First-principles data

MnCN2 (space group R-3m) | r2SCAN | lattice constant a 3.325 Å | lattice constant c 14.28 Å [experiment: a = 3.358, c = 14.347 Å (293 K, X-ray diffraction)]
LaSb (lanthanum antimonide) (space group P4/mmm) | MGGAC (remark: doubtful) | density of states within about 0.2 eV of the Fermi level 0.413 states/eV per atom | mean Fermi velocity 3.934 10⁵ m/s
ordered Ag3PTe3.5S0.5 (space group Pm) | SCAN+rVV10 (remark: doubtful: it includes the strain energy of another functional's geometry) | formation energy 0.0 eV per atom
ZrHfCN (space group P3m1) | r2SCAN | formation energy -1.6 eV per atom
SrTiSb2 (strontium titanium antimonide) (space group R-3m) | PET-OMAD-S (machine-learned potential) | formation energy -0.7 eV per atom
Fe2Ir9Ni (space group P4/mmm), Pd substituting for Ni, 1 in 4 | r2SCAN (remark: doubtful: the cells may be in different spin or electronic states, so their differences needn't come from the stated change) | net spin moment of the cell 33.81 μB
CsNa2F3 (space group Immm), (010) surface, 11.4 Å film | r2SCAN | surface energy 0.3 J/m²
Zn4Cd2S3Se3 (space group P3m1) | DSH | calculated widest gap near the Fermi level 2.204 eV | calculated gap between filled and empty levels 2.204 eV
Bi2SSeTe (space group Pm) | HSE06+D3 | mean distance from Bi to its 6 nearest neighbours 2.965 Å
ordered Hf0.8Zr0.2SSe (space group P3m1), point defect I_{S} (site 2 of 5), 1 out of 15 | MGGAC (remark: doubtful: the moment doesn't fit the electron count, so bands are partly filled on this k-mesh) | net spin moment of the cell 0.616 μB | largest spin moment on one atom 0.094 μB
HfS2, sheet | PBEsol | electron affinity 5.2 eV
PtNiO2 (platinum nickel oxide) (space group R-3m), (11-20) surface plane, slab thickness = 7.1 Å | PBEsol (remark: not the ground state) | net magnetic moment 0.2 μB per atom
Rh2AsBi (space group P2_1/c) | r2SCAN | formation energy -0.4 eV per atom
ZrCoPt2 intermetallic (space group I4/mmm), (100) surface plane, slab thickness = 7.8 Å | r2SCAN+rVV10 | work function 4.4 eV
KN3 (potassium nitride) (space group R-3m) | PBEsol | bulk modulus 19 GPa [experiment: KN3 (I4/mcm): bulk modulus = 18.6 GPa (powder, X-ray equation of state)]
YMoN3 (yttrium molybdenum nitride) (space group C2/c), point defect Ta_{Mo}, 1 out of 8 | PBEsol | net spin moment of the cell 0.926 μB | largest spin moment on one atom 0.264 μB